## tetragonal KN3, (101) surface plane
r2SCAN+rVV10 results
specific surface energy: 0.4 J/m²

## InNaI2 (R-3m)
r²SCAN results
theoretical energy band gap: 2.5 eV

## CaCN2 (R-3m)
an estimate of Eu²⁺'s light (r2SCAN+U ΔSCF and a learned potential's force constants, scaled to measurement) results
predicted 5d → 4f emission energy Eem of Eu²⁺: 2.22 eV

## TiLi5N3 (C2/m), C(N) center
r2SCAN, against HSE06's band edges results
donor level below the CBM: 2.54 eV
dopant acceptor ionisation energy (Ea − Ev): 1.41 eV
min(ET − EV, EC − ET) for the deepest defect level: 1.33 eV

## M'-type TaDyO4
r²SCAN results
weighted surface energy of the Wulff shape: 1.08 J/m²
largest {hkl} Wulff area fraction: 41 %
flatness of the equilibrium crystal habit: 1.22
elongation of the equilibrium morphology: 1.4
sphericity of the Wulff shape: 0.88
formation energy E_f of 5 nm NPs: -3.474 eV atom⁻¹

## C54 TiGe2, (111) surface plane
r²SCAN results
specific surface energy: 1.3 J/m²

## ZrAs2O7 (C2/c), neutral V(O) center
r²SCAN results
change in total supercell magnetisation on introducing a vacancy: 0.00 Bohr magnetons

## Cu2ZnI4 (I-4), interstitial H
the study of a defect (r2SCAN, against HSE06's band edges) results
defect formation enthalpy at mid-gap EF under the growth conditions most favourable to the defect: 1.69 eV

## brannerite-type V2MgO6 (C2/m), (11-2) surface plane
r²SCAN results
specific surface energy: 0.9 J/m²

## CaTiN2 (P4/nmm)
r²SCAN results
volume per atom: 13 A^3/atom
experiment: CaTiN2 (Pmmn): volume = 13.41 Å³/atom (293 K, diffraction)

## Ag2Ca3Si4 (P-62m)
r²SCAN results
mass density: 3.81 g/cc
E_compound − E_competing phases: 36 meV atom⁻¹
atomization energy per atom: 3.87 eV atom⁻¹
total density of states (TDOS) at EF: 0.39 per eV per atom

## AlGaNd2O6 (P21/c)
r²SCAN results
bulk elastic modulus: 189 GPa